{"formula": "D022 titanium trialuminide", "sg": "No. 139", "xc": "EAM (force field)", "remark": "doubtful: it relaxed to a cell whose proportions differ from the given one's by over 8%; without LO-TO splitting", "maximum zone-center phonon frequency (no LO-TO splitting) [1/cm]": 386}
{"formula": "CoNi3B2", "sg": "No. 42", "xc": "PET-OMat-S (machine-learned potential)", "remark": "without LO-TO splitting", "maximum zone-center phonon frequency (no LO-TO splitting) [1/cm]": 492}
{"formula": "Fe2Pt2SnSb", "sg": "No. 160", "xc": "PET-OMat-S (machine-learned potential)", "remark": "without LO-TO splitting", "maximum zone-center phonon frequency (no LO-TO splitting) [1/cm]": 176}
{"formula": "RbSrClI2", "sg": "No. 123", "case": "at p = 4 GPa", "xc": "DFT (PBE)", "remark": "without LO-TO splitting", "maximum zone-center phonon frequency (no LO-TO splitting) [1/cm]": 329}
{"formula": "ScAlN2", "sg": "No. 166", "xc": "PET-OMat-S (machine-learned potential)", "remark": "without LO-TO splitting", "maximum zone-center phonon frequency (no LO-TO splitting) [1/cm]": 667}
{"formula": "alpha-germanium telluride", "sg": "No. 160", "case": "uniaxially strained by +2.4% along [0001]", "xc": "PET-MAD-S 1.6 (machine-learned potential)", "remark": "without LO-TO splitting", "maximum zone-center phonon frequency (no LO-TO splitting) [1/cm]": 154, "measured": "unstrained GeTe (rhombohedral, R3m): highest zone-centre phonon 122 cm⁻¹ (A1 mode, Raman)"}
{"formula": "ZrGeH3", "sg": "No. 63", "xc": "PET-OMat-S (machine-learned potential)", "remark": "without LO-TO splitting", "maximum zone-center phonon frequency (no LO-TO splitting) [1/cm]": 1388}
{"formula": "Sb4S3Te3", "sg": "No. 12", "xc": "PET-OMat-S+D3(BJ) (machine-learned potential)", "remark": "without LO-TO splitting", "maximum zone-center phonon frequency (no LO-TO splitting) [1/cm]": 244}
{"formula": "Fe3Co5", "sg": "Pmm2", "xc": "MEAM (force field)", "remark": "without LO-TO splitting", "maximum zone-center phonon frequency (no LO-TO splitting) [1/cm]": 350}
{"formula": "ZrAgZnC2", "sg": "No. 119", "case": "(001)-plane biaxial strain: -1.6%", "xc": "DFT (PBE)", "remark": "without LO-TO splitting", "maximum zone-center phonon frequency (no LO-TO splitting) [1/cm]": 614}
{"formula": "FeMn3Te4", "sg": "No. 12", "xc": "MACE-MPA-0 (machine-learned potential)", "remark": "without LO-TO splitting", "maximum zone-center phonon frequency (no LO-TO splitting) [1/cm]": 154}
{"formula": "Sc2AsPO8", "sg": "No. 119", "xc": "SevenNet-0+D3(BJ) (machine-learned potential)", "remark": "without LO-TO splitting", "maximum zone-center phonon frequency (no LO-TO splitting) [1/cm]": 1009}
{"formula": "Pt2Co2SiPd3", "sg": "No. 6", "xc": "PET-OMat-S (machine-learned potential)", "remark": "without LO-TO splitting", "maximum zone-center phonon frequency (no LO-TO splitting) [1/cm]": 244}
{"formula": "Ru4GeSi3", "sg": "No. 146", "case": "(0001)-plane biaxial strain: -1%", "xc": "PET-OMAD-S (machine-learned potential)", "remark": "without LO-TO splitting", "maximum zone-center phonon frequency (no LO-TO splitting) [1/cm]": 435}
{"formula": "YMn2O4", "sg": "No. 15", "xc": "SevenNet-0 (machine-learned potential)", "remark": "not the ground state; without LO-TO splitting", "maximum zone-center phonon frequency (no LO-TO splitting) [1/cm]": 551}
{"formula": "SiGe", "sg": "Pmma", "case": "+3.6% uniaxial strain along [001]", "xc": "PET-MAD-S 1.6 (machine-learned potential)", "remark": "without LO-TO splitting", "maximum zone-center phonon frequency (no LO-TO splitting) [1/cm]": 470, "measured": "Si0.5Ge0.5 (diamond-type random alloy, Fd-3m): highest zone-centre phonon 490 cm⁻¹ (film, 300 K, Raman scattering)"}